[PET-OMAD-S (machine-learned potential)] TlYS2 (space group R-3m): shear modulus (Hill average) = 27.67 GPa, Young's modulus (Hill average) = 70.09 GPa, elastic constant C11 = 88.49 GPa, elastic constant C12 = 26.64 GPa, elastic constant C13 = 32.94 GPa, elastic constant C33 = 88.64 GPa
[DFT-PBEsol] B2NP (space group P-4m2), +1.5% uniaxial strain parallel to [001]: shear modulus (Hill average) = 211.3 GPa, Young's modulus (Hill average) = 481.9 GPa, elastic constant C11 = 512.6 GPa, elastic constant C12 = 35.40 GPa, elastic constant C13 = 104.0 GPa
[PET-OMAD-S (machine-learned potential)] CaLa3 (space group Pm-3m): shear modulus (Hill average) = 8.18 GPa, Young's modulus (Hill average) = 21.89 GPa, highest zone-centre vibration of the computed cell = 148.3 cm⁻¹, energy of mixing from Ca and La in the Fm-3m structure = 63.66 meV/atom, Poisson's ratio (Hill average) = 0.338, longitudinal speed of sound in a polycrystal = 2.510 km/s
[DFT-PBEsol] tetragonal platinous sulfide, under 5 GPa: shear modulus (Hill average) = 30.15 GPa, Young's modulus (Hill average) = 85.47 GPa, elastic constant C11 = 233.4 GPa, elastic constant C12 = 83.93 GPa, elastic constant C13 = 168.7 GPa
[DFT-PBEsol] tetragonal lead(II) titanate, under 10 GPa: shear modulus (Hill average) = 85.41 GPa, Young's modulus (Hill average) = 223.6 GPa, elastic constant C11 = 366.0 GPa, elastic constant C12 = 147.0 GPa, elastic constant C13 = 134.2 GPa [measured: PbTiO3 (P4mm) at ambient pressure: Young's modulus 81 GPa (298 K), C11 235 GPa (single crystal, Brillouin scattering), C12 101 GPa (Brillouin scattering); PbTiO3 (tetragonal, P4mm) at ambient pressure: C13 70 GPa]
[DFT-PBEsol] zinc-blende GaAs (space group F-43m), -4.5% biaxial strain in the (001) plane: shear modulus (Hill average) = 42.67 GPa, Young's modulus (Hill average) = 110.1 GPa, energy relative to the unstrained cell = 37.45 meV/atom, mean in-plane stress, positive in tension = -5.952 GPa, Poisson's ratio (Hill average) = 0.290 [measured: unstrained GaAs (F-43m): shear modulus 48.7 GPa, Young's modulus 116 GPa, Poisson's ratio 0.24]
[PET-OMat-S (machine-learned potential)] NiAgIn2 (space group Fm-3m): shear modulus (Hill average) = 15.55 GPa, Young's modulus (Hill average) = 43.81 GPa, elastic constant C11 = 103.9 GPa, elastic constant C12 = 63.41 GPa, elastic constant C13 = 73.35 GPa, elastic constant C33 = 93.90 GPa
[PET-OMAD-S (machine-learned potential)] B2 LiMg: shear modulus (Hill average) = 15.37 GPa, Young's modulus (Hill average) = 38.32 GPa, elastic constant C11 = 33.46 GPa, elastic constant C12 = 21.09 GPa, elastic constant C44 = 27.78 GPa, Poisson's ratio (Hill average) = 0.247
[PET-OMAD-S (machine-learned potential)] LiGa3 (space group Pm-3m): shear modulus (Hill average) = 16.51 GPa, Young's modulus (Hill average) = 45.67 GPa, elastic constant C11 = 93.26 GPa, elastic constant C12 = 50.95 GPa, elastic constant C44 = 13.98 GPa, Poisson's ratio (Hill average) = 0.383
[PET-OMat-S (machine-learned potential)] TiTaW2 (space group P4/mmm): shear modulus (Hill average) = 37.22 GPa, Young's modulus (Hill average) = 105.3 GPa, elastic constant C11 = 255.3 GPa, elastic constant C12 = 179.3 GPa, elastic constant C13 = 179.0 GPa, elastic constant C33 = 259.7 GPa
[DFT-PBEsol] B3 aluminium antimonide, under 0.5 GPa: shear modulus (Hill average) = 29.25 GPa, Young's modulus (Hill average) = 74.77 GPa, elastic constant C11 = 83.02 GPa, elastic constant C12 = 42.79 GPa, elastic constant C44 = 37.59 GPa [measured: AlSb (F-43m) at ambient pressure: shear modulus 31.9 GPa, C12 43.4 GPa; AlSb (ZnS type, F-43m) at ambient pressure: C11 89.4 GPa (single crystal, adiabatic); AlSb (sphalerite, F-43m) at ambient pressure: C44 41.55 GPa (300 K, ultrasonic wave propagation); AlSb (zincblende, F-43m) at ambient pressure: Young's modulus 79.4 GPa (isotropic polycrystal average)]
[DFT-PBEsol] NaGe3 (space group Pm-3m): shear modulus (Hill average) = 18.67 GPa, Young's modulus (Hill average) = 50.38 GPa, elastic constant C11 = 77.52 GPa, elastic constant C12 = 45.01 GPa, elastic constant C44 = 20.47 GPa, Poisson's ratio (Hill average) = 0.350
[PET-OMAD-S (machine-learned potential)] LaPb3Te4 (space group Pm-3m): shear modulus (Hill average) = 14.27 GPa, Young's modulus (Hill average) = 38.77 GPa, highest zone-centre vibration of the computed cell = 122.5 cm⁻¹, energy of mixing from LaTe and PbTe in the Fm-3m structure = 8.498 meV/atom, Poisson's ratio (Hill average) = 0.358
[PET-MAD-S 1.6 (machine-learned potential)] HfVNb2N4 (space group P-6m2): shear modulus (Hill average) = 178.8 GPa, Young's modulus (Hill average) = 436.3 GPa, elastic constant C11 = 514.4 GPa, elastic constant C12 = 163.4 GPa, elastic constant C13 = 97.66 GPa, elastic constant C33 = 594.4 GPa
[DFT-PBEsol] NaInF2 (space group R-3m): shear modulus (Hill average) = 19.85 GPa, Young's modulus (Hill average) = 52.53 GPa, elastic constant C11 = 58.76 GPa, elastic constant C12 = 34.92 GPa, elastic constant C13 = 29.89 GPa, elastic constant C33 = 178.8 GPa
[PET-MAD-S 1.6 (machine-learned potential)] WTiC2 (space group Pmm2): shear modulus (Hill average) = 171.6 GPa, Young's modulus (Hill average) = 426.1 GPa, Poisson's ratio (Hill average) = 0.241, longitudinal speed of sound in a polycrystal = 7.068 km/s, transverse speed of sound in a polycrystal = 4.128 km/s, elastic Debye temperature = 621.6 K
[DFT-PBE] antifluorite dilithium sulfide, under 5 GPa: shear modulus (Hill average) = 38.01 GPa, Young's modulus (Hill average) = 93.98 GPa, elastic constant C11 = 105.3 GPa, elastic constant C12 = 36.44 GPa, elastic constant C44 = 40.59 GPa
[PET-OMAD-S (machine-learned potential)] elemental rubidium (space group Im-3m), under 2 GPa: shear modulus (Hill average) = 1.71 GPa, Young's modulus (Hill average) = 4.80 GPa, elastic constant C11 = 9.52 GPa, elastic constant C12 = 7.88 GPa, elastic constant C44 = 2.77 GPa, Poisson's ratio (Hill average) = 0.405 [measured: Rb (Im-3m) at ambient pressure: C11 2.96 GPa (single crystal, 298 K), C44 1.64 GPa (single crystal, 298 K); Rb (bcc, Im-3m) at ambient pressure: shear modulus 0.91 GPa (298 K, annealed), Young's modulus 2.35 GPa (300 K, annealed), Poisson's ratio 0.3; Rb (cubic, Im-3m) at ambient pressure: C12 2.5 GPa (single crystal, 170 K)]
[Stillinger-Weber (force field)] Zn2HgSeTe2 (space group I-4m2): shear modulus (Hill average) = 20.65 GPa, Young's modulus (Hill average) = 55.18 GPa, elastic constant C11 = 76.31 GPa, elastic constant C12 = 39.38 GPa, elastic constant C13 = 48.34 GPa, elastic constant C33 = 82.56 GPa
[PET-OMAD-S (machine-learned potential)] Pt2Al3 (space group P-3m1): shear modulus (Hill average) = 76.87 GPa, Young's modulus (Hill average) = 197.3 GPa, elastic constant C11 = 245.8 GPa, elastic constant C12 = 105.1 GPa, elastic constant C13 = 94.63 GPa, elastic constant C33 = 285.3 GPa
[PET-OMat-S (machine-learned potential)] Ca2PBr (space group R-3m): shear modulus (Hill average) = 20.68 GPa, Young's modulus (Hill average) = 51.46 GPa, elastic constant C11 = 71.93 GPa, elastic constant C12 = 20.95 GPa, elastic constant C13 = 16.63 GPa, elastic constant C33 = 53.53 GPa
[PET-OMAD-S (machine-learned potential)] TiAl2 (space group Fm-3m): shear modulus (Hill average) = 13.87 GPa, Young's modulus (Hill average) = 38.94 GPa, elastic constant C11 = 81.19 GPa, elastic constant C12 = 60.99 GPa, elastic constant C44 = 17.14 GPa, Poisson's ratio (Hill average) = 0.404
[PET-OMat-S (machine-learned potential)] TaSbS2 (space group P-6m2): shear modulus (Hill average) = 26.47 GPa, Young's modulus (Hill average) = 72.05 GPa, elastic constant C11 = 151.9 GPa, elastic constant C12 = 79.72 GPa, elastic constant C13 = 30.47 GPa, elastic constant C33 = 191.3 GPa
[PET-OMAD-S (machine-learned potential)] KSnP (space group P6_3mc): shear modulus (Hill average) = 17.40 GPa, Young's modulus (Hill average) = 43.73 GPa, elastic constant C11 = 56.25 GPa, elastic constant C12 = 20.48 GPa, elastic constant C13 = 16.86 GPa, elastic constant C33 = 49.33 GPa
[PET-OMat-S (machine-learned potential)] HfNiGe (space group F-43m): shear modulus (Hill average) = 84.65 GPa, Young's modulus (Hill average) = 211.8 GPa, elastic constant C11 = 252.6 GPa, elastic constant C12 = 86.52 GPa, elastic constant C44 = 85.74 GPa, Poisson's ratio (Hill average) = 0.251
[PET-OMAD-S (machine-learned potential)] rhombohedral elemental bismuth: shear modulus (Hill average) = 14.36 GPa, Young's modulus (Hill average) = 37.79 GPa, elastic constant C11 = 61.83 GPa, elastic constant C12 = 24.42 GPa, elastic constant C13 = 25.77 GPa, elastic constant C33 = 39.58 GPa [measured: shear modulus 12.2 GPa (polycrystal, cast block, average over directions, torsion), Young's modulus 32 GPa (in tension), C11 62.3 GPa (trigonal, single crystal, 298 K), C12 24.9 GPa (trigonal, single crystal, 298 K, adiabatic), C13 24.7 GPa (single crystal, 295 K), C33 37.9 GPa (290 K, ultrasonic pulse echo overlap)]
[DFT-PBEsol] ordered Sc0.75Ga0.25N (space group Cm): shear modulus (Hill average) = 63.23 GPa, Young's modulus (Hill average) = 167.2 GPa, highest zone-centre vibration of the computed cell = 658.9 cm⁻¹, Poisson's ratio (Hill average) = 0.322, longitudinal speed of sound in a polycrystal = 7.529 km/s, transverse speed of sound in a polycrystal = 3.857 km/s
[PET-OMAD-S (machine-learned potential)] SrPd (space group Cmcm): shear modulus (Hill average) = 19.87 GPa, Young's modulus (Hill average) = 51.43 GPa, Poisson's ratio (Hill average) = 0.294, longitudinal speed of sound in a polycrystal = 3.329 km/s, transverse speed of sound in a polycrystal = 1.797 km/s, elastic Debye temperature = 201.1 K
[DFT-PBEsol] rock-salt LaAs (space group Fm-3m): shear modulus (Hill average) = 41.90 GPa, Young's modulus (Hill average) = 105.1 GPa, elastic constant C11 = 168.6 GPa, elastic constant C12 = 22.67 GPa, elastic constant C44 = 28.41 GPa, highest zone-centre vibration of the computed cell = 153.5 cm⁻¹
[PET-OMAD-S (machine-learned potential)] PdSb2 (space group Pa-3): shear modulus (Hill average) = 34.15 GPa, Young's modulus (Hill average) = 91.48 GPa, elastic constant C11 = 149.3 GPa, elastic constant C12 = 67.66 GPa, elastic constant C44 = 30.30 GPa, Poisson's ratio (Hill average) = 0.339
[PET-OMat-S (machine-learned potential)] perovskite potassium metatantalate: shear modulus (Hill average) = 121.3 GPa, Young's modulus (Hill average) = 298.6 GPa, Poisson's ratio (Hill average) = 0.230, longitudinal speed of sound in a polycrystal = 7.128 km/s, transverse speed of sound in a polycrystal = 4.219 km/s, elastic Debye temperature = 590.8 K [measured: shear modulus 124 GPa, Young's modulus 316 GPa, Poisson's ratio 0.27, Debye temperature 594 K (cubic perovskite, from elastic constants)]
[DFT-PBEsol] LiAlGeO4 (space group I-4): shear modulus (Hill average) = 34.31 GPa, Young's modulus (Hill average) = 86.56 GPa, elastic constant C11 = 81.53 GPa, elastic constant C12 = 34.10 GPa, elastic constant C13 = 57.16 GPa